Computed values

| crystal | symmetry | system | observed | theory | remark | result |
|---|---|---|---|---|---|---|
| tetragonal MnS | P4/nmm, #129 | at a pressure of 2 GPa | - | PBEsol | - | total magnetic moment per atom 0.56 Bohr magnetons per atom |
| orthorhombic GeH4 | Cmcm, #63 | - | - | PBE | doubtful: it includes the strain energy of another functional's geometry | formation enthalpy 0.33 eV per atom |
| Mg5Hg3 | P63/mcm | +4.5% shear strain between [1-100] and [11-20] | - | PET-MAD-S 1.6 (machine-learned potential) | - | E_strained − E_unstrained 3.581 meV/atom; shearing stress 1.143 GPa |
| trigonal Cd2HgS3 | P3m1, #156 | - | - | Stillinger-Weber (force field) | - | Hill shear modulus 35.15 GPa; Young's modulus (Voigt–Reuss–Hill average) 89.00 GPa; elastic stiffness c11 113.5 GPa; elastic stiffness c12 39.57 GPa; elastic stiffness c13 36.74 GPa; elastic stiffness c33 117.9 GPa |
| Sc5YN6 | P2/m | - | - | SevenNet-l3i5+D3(BJ) (machine-learned potential) | - | Hill shear modulus 138.3 GPa; Young's modulus (Voigt–Reuss–Hill average) 336.5 GPa |
| rhombohedral Bi3Sb5 | R3m, #160 | - | - | PBEsol | - | atomic volume 31.9 Å^3/atom |
| PbMnS3 | P63mc | - | - | MACE-MPA-0 (machine-learned potential) | - | frequency of the lowest Γ-point optical mode (negative values denote imaginary frequencies) -87.13 cm^-1 |
| orthorhombic Co3Cu | Cmmm, #65 | - | - | PET-OMat-S (machine-learned potential) | - | frequency of the lowest Γ-point optical mode (negative values denote imaginary frequencies) 97.26 cm^-1 |
| tetragonal Hf2Zr3CN4 | I4mm, #107 | uniaxial [110] strain of +1% | - | PBE | - | density of states within about 0.2 eV of the Fermi energy 0.310 states/eV per atom; E_strained − E_unstrained 1.759 meV/atom; applied uniaxial stress (σ > 0 for tension) 4.595 GPa |
| orthorhombic Ba2OCl2 | Cmmm, #65 | - | - | r2SCAN | - | average electron effective mass 0.61 m_0 |
| orthorhombic Al3PAs2 | Imm2, #44 | - | - | CHGNet 0.3.0 (machine-learned potential) | - | atomic volume 22.5 Å^3/atom |
| orthorhombic CuBiSCl2 | Cmcm, #63 | uniaxial [100] strain of +1% | - | PBE+D3(BJ) | - | average electron effective mass 0.42 m_0 |
| tetragonal ScInAlN3 | I4mm, #107 | uniaxial [110] strain of -1% | - | rSCAN | - | calculated smallest direct gap 1.371 eV |
| rhombohedral ordered In0.8Al0.2As | R3m, #160 | [0001], [1-100] shear strain component = +1.5% | - | PBEsol | - | calculated bandgap 0.00 eV |
| rhombohedral LuNbC2 | R-3m, #166 | in the ScNbC2 lattice | - | PBEsol | - | average nearest-neighbor distance 2.226 Å; average of the 6 shortest interatomic distances from the Lu site 2.324 Å |
| GeF2 | P212121 | - | - | GW (G₀W₀@PBE) | - | calculated bandgap 6.18 eV |
| tetragonal Th3Ge2 | P4/mbm, #127 | (001)-plane biaxial strain: -1.5% | unstrained Th3Ge2 (P4/mbm): volume = 26.51 Å³/atom (diffraction) | PBEsol | - | atomic volume 25.2 Å^3/atom |
| Rh4SiAs | R-3m | - | - | PET-OMat-S (machine-learned potential) | - | atomic volume 15.2 Å^3/atom |
| orthorhombic Ba3Sn2O7 | Fmmm, #69 | in the Sr3Sn2O7 lattice | - | r2SCAN | - | average nearest-neighbor distance 2.161 Å; Ba-site bond distance averaged over the first neighbor shell 2.784 Å |
| bcc Nb | - | - | volume = 17.98 Å³/atom (diffraction) | rSCAN | - | atomic volume 17.9 Å^3/atom |
| rhombohedral LiAsNF | R3m, #160 | - | - | SevenNet-0+D3(BJ) (machine-learned potential) | doubtful: it relaxed to a cell whose proportions differ from the given one's by over 8% | elastic stiffness c11 147.1 GPa; elastic stiffness c12 98.24 GPa; elastic stiffness c13 14.33 GPa; elastic stiffness c33 54.08 GPa; elastic stiffness c44 0.31 GPa |
| MgZn2-type HfAl2 | - | (0001)-plane biaxial strain: -0.8% | - | PBEsol | - | strain perpendicular to the (0001) plane 0.422 % |
| tetragonal TaIrAl2 | I-4m2, #119 | uniaxial [110] strain of +2.4% | - | MACE-MPA-0 (machine-learned potential) | - | E_strained − E_unstrained 5.155 meV/atom; applied uniaxial stress (σ > 0 for tension) 4.309 GPa |
| periclase (MgO) | - | at a pressure of 3 GPa | - | TPSS | - | orientationally averaged effective hole mass (harmonic average) 0.878 m_0 |